| Compound | Symmetry | Method | Result | observed |
|---|---|---|---|---|
| monoclinic boron phosphate | P2/c | DFT-r2SCAN | cell volume per atom 9.8 Å³/atom | BPO4 (P3121): volume 9.48 Å³/atom (diffraction) |
| KBBr4 | Pmn21 | DFT-PBE | magnetic moment 0.00 μB/atom | - |
| trigonal TlFe3O6 | P312 | r2SCAN+U | calculated density 5.26 g/cc; E_hull (compound itself excluded from the hull) 243 meV/atom | - |
| monoclinic RaPb4WO8 | P2/c | DFT-r2SCAN | magnetic moment 0.00 μB/atom | - |
| monoclinic CrReO4 | C2/m | r2SCAN+U | calculated density 8.13 g/cc; E_hull (compound itself excluded from the hull) 0 meV/atom | - |
| rhombohedral LiCrTc2O6 | R3 | DFT-r2SCAN | largest site-resolved magnetic moment 2.38 μ_B; saturation magnetic polarisation J_s 0.34 T; magnetic energy difference ΔE = E_other − E_FM (lowest-energy other order) -113.3 meV per magnetic atom | - |
| hexagonal LiCr2As3 | P6_3/mcm | DFT-PBE | magnetic moment 0.70 μB/atom | - |
| rhombohedral Mn4O3(OH)3Br2 | R3m | DFT-PBE | cell volume per atom 13.1 Å³/atom | - |
| tetragonal cadmium silicon arsenide | P-4m2 | DFT-r2SCAN | E_f -0.11 eV per atom | CdSiAs2 (I-42d): formation enthalpy -0.193 eV/atom |
| EuI2 | P21/c | r2SCAN+rVV10 | calculated band gap 1.39 eV | - |
| tetragonal Mn2Ni3P3 | I4/mmm | r2SCAN+rVV10 | magnetic moment 0.00 μB/atom | - |
| Na2PbO3 | C2/c | DFT-r2SCAN | E_f -1.45 eV per atom | Na2PbO3 (phase not stated): formation enthalpy -205 kcal/mol (298 K) |
| monoclinic CuPdTi2Se4 | C2/m | r2SCAN+rVV10 | E_f -0.87 eV per atom | - |
| tetragonal Sr2Co2O5 | P4/mbm | r2SCAN+U | calculated density 5.31 g/cc; E_hull (compound itself excluded from the hull) 43 meV/atom | - |
| ScVSi | Pnma | DFT-PBE | calculated band gap 0.00 eV | - |
| hexagonal CsYO2 | P6_3/mmc | r2SCANh | calculated smallest direct gap 4.37 eV; calculated density 5.74 g/cc; E_hull (compound itself excluded from the hull) -46 meV/atom | - |
| tetragonal Ta2NiB2H | P4/mbm | DFT-r2SCAN | K_0 284 GPa | - |
| tetragonal K2Ti2Sb2O | I4/mmm | DFT-r2SCAN | calculated density 4.27 g/cc; E_hull (compound itself excluded from the hull) 12 meV/atom; energy of cohesion 3.95 eV per atom; DOS at E_F 0.15 per eV per atom | - |
| Rb2PoBr6 | P42/m | DFT-HSE06 | calculated band gap 3.87 eV | - |
| orthorhombic CeMnO3 | Pnma | r2SCAN+U | cell volume per atom 12.3 Å³/atom | - |
| rhombohedral RbHSO3 | R3m | rev-vdW-DF2 | E_f -1.47 eV per atom | - |
| Be5B2 | I41/amd | DFT-PBE | cell volume per atom 7.3 Å³/atom | - |
| cubic GdMgCuAu | F-43m | DFT-PBE | largest site-resolved magnetic moment 6.99 μ_B; saturation magnetic polarisation J_s 0.00 T; modulus of the electron spin polarization P(E_F) 0.0 %; magnetic energy difference ΔE = E_other − E_FM (lowest-energy other order) -3 meV per magnetic atom | - |
| orthorhombic Na2PtAs2 | Cmcm | r2SCAN+rVV10 | calculated density 5.92 g/cc; energy of cohesion 3.40 eV per atom; DOS at E_F 0.25 per eV per atom | - |
| B2 RhGa | Pm-3m | DFT-r2SCAN | E_f -0.73 eV per atom | formation enthalpy -146.4 kJ/mol, or -0.7587 eV/atom (powder, high-temperature direct synthesis calorimetry) |
| ClO2F | Cm | HSE06+D3 | cell volume per atom 18.0 Å³/atom | - |
| orthorhombic Tl2Cu5O8 | Immm | DFT-r2SCAN | cell volume per atom 14.1 Å³/atom | - |
| tetragonal U3N2Te2 | I4/mmm | DFT-PBE | E_f -1.05 eV per atom | - |
| Hf3N4 | P63/m | DFT-PBE | magnetic moment 0.00 μB/atom | - |
| tetragonal Ti2SnO6 | P4_2/mnm | DFT-r2SCAN | magnetic moment 0.00 μB/atom | - |
| PbFCl-type calcium bromide fluoride | P4/nmm | DFT-r2SCAN | electronic dielectric permittivity ε_el (r2SCAN meta-GGA) 3.00 | - |
| hexagonal LiSrCl3 | P6_3/m | r2SCAN+rVV10 | calculated density 2.99 g/cc; energy of cohesion 3.97 eV per atom | - |